Simulation summary

| Compound | Symmetry | Case | Theory | Remark | Result | expt. |
|---|---|---|---|---|---|---|
| GaAl2AsBi2 | P3m1 | - | DFT-PBEsol | doubtful | c-axis lattice thermal conductivity at room temperature 3.316 W/mK | - |
| orthorhombic Cd2 Ir3 Mg1 Ru3 Ti3 | Imm2 | - | DFT-r2SCAN | - | electronic DOS in a window of about ±0.4 eV centered on the Fermi energy 0.732 states/eV per atom; highest zone-center phonon frequency of the computed cell 348.0 cm⁻¹; mixing energy relative to MgTiRuIr and CdTiRuIr in the F-43m structure -4.116 meV atom⁻¹ | - |
| IrGe | P213 | - | optB88-vdW | without LO-TO splitting | highest phonon wavenumber at q = 0 (without LO–TO splitting) 210 cm⁻¹ | - |
| trigonal C4 Hf1 Mo1 Si2 | P3m1 | (0001) plane strained biaxially by -1% | DFT-HSE06 | - | strain energy 3.375 meV atom⁻¹; average in-plane stress (σ_xx + σ_yy)/2 (tensile > 0) -4.437 GPa | - |
| rhombohedral Al1 La2 O6 Y1 | R-3 | - | DFT-r2SCAN | - | cell parameter a 5.757 Å; unit-cell parameter c 13.65 Å; density 6.226 g cm⁻³; average nearest-neighbor distance ⟨d_NN⟩ 2.052 Å | - |
| orthorhombic ordered Ga1.5Al0.5P0.5As0.5Bi | Pmm2 | - | DFT-PBEsol | - | average volume per atom 26 Å3/atom | - |
| NbW3Ru2C3 | P3m1 | - | WC | doubtful: it includes the strain energy of another functional's geometry | enthalpy of formation 0.1 eV atom⁻¹ | - |
| trigonal ordered Hg0.25Zn0.75S0.75Te0.25 | P3m1 | - | DFT-HSE06 | - | calculated band gap 0.7 eV | - |
| rhombohedral ordered Ga0.4Sc0.4Al0.2N | R3m | - | PET-OMat-S (machine-learned potential) | - | average volume per atom 10 Å3/atom | - |
| zircon-type LuVO4 | - | uniaxially strained by +1% along [110] | DFT-PBEsol | - | minimum optical phonon frequency ω_min at the Γ point (imaginary modes negative) 94.27 cm⁻¹; average electronic part of the relative permittivity 4.488; mean long-wavelength refractive index 2.118 | - |
| orthorhombic Br2 Cl2 Ge1 Na2 | Cmmm | uniaxially strained by +1% along [010] | DFT-r2SCAN | - | average volume per atom 27 Å3/atom | - |
| LiH | R3m | -1.5% biaxial strain in the (0001) plane | PET-MAD-S 1.6 (machine-learned potential) | - | average volume per atom 8 Å3/atom | unstrained LiH (Fm-3m): volume = 8.45 Å³/atom (diffraction) |
| La4YSi2O12 | Cm | - | SevenNet-0 (machine-learned potential) | - | enthalpy of formation -3.1 eV atom⁻¹ | - |
| cubic Ge1 P2 | Pa-3 | - | LDA+SOC | - | electronic DOS in a window of about ±0.4 eV centered on the Fermi energy 0.274 states/eV per atom | - |
| rhombohedral Ga1 O3 V1 | R-3 | keeping the VAlO3 lattice | AM05 | - | net magnetization 0.4 μ_B/atom | - |
| rhombohedral Cl6 Cs1 I1 | R-3m | - | DFT (LDA) | - | enthalpy of formation -0.9 eV atom⁻¹ | - |
| ThCr2Si2-type GdIr2Si2 | - | (001) biaxial strain, ε_∥ = +2%, ε_⊥ = 0 | PET-OMat-S (machine-learned potential) | - | highest zone-center phonon frequency of the computed cell 419.0 cm⁻¹; strain energy 16.74 meV atom⁻¹; average in-plane stress (σ_xx + σ_yy)/2 (tensile > 0) 7.503 GPa | - |
| tetragonal Ni1 Si4 Ti1 | P4/mmm | (100) plane strained biaxially by -0.8% | WC | - | electronic DOS in a window of about ±0.2 eV centered on the Fermi energy 0.365 states/eV per atom | - |
| Ag2HgSiSe4 | Pmn21 | on the lattice of Ag2HgSiS4 | DFT-HSE06 | - | calculated band gap 1.4 eV | - |
| Rb4AuI2Cl | P2/m | on the lattice of Cs4AuI2Cl | mTASK | - | calculated band gap 6.0 eV | - |
| monoclinic ordered Cd0.5Hg0.25Zn0.25S0.75Se0.25 | Pm | - | DFT-r2SCAN | - | CBM effective mass 0.12 m_0 | - |
| trigonal Al3 P4 Tl1 | P3m1 | - | DFT (LDA) | - | average volume per atom 21 Å3/atom | - |
| monoclinic Ge1 O7 Sc2 Si1 | Cm | (001) plane strained biaxially by -2.25% | DFT-r2SCAN | - | calculated band gap 5.2 eV | - |
| monoclinic ordered Si0.5Sn0.5O2 | P2_1/c | - | PET-OMat-S (machine-learned potential) | - | average volume per atom 10 Å3/atom | - |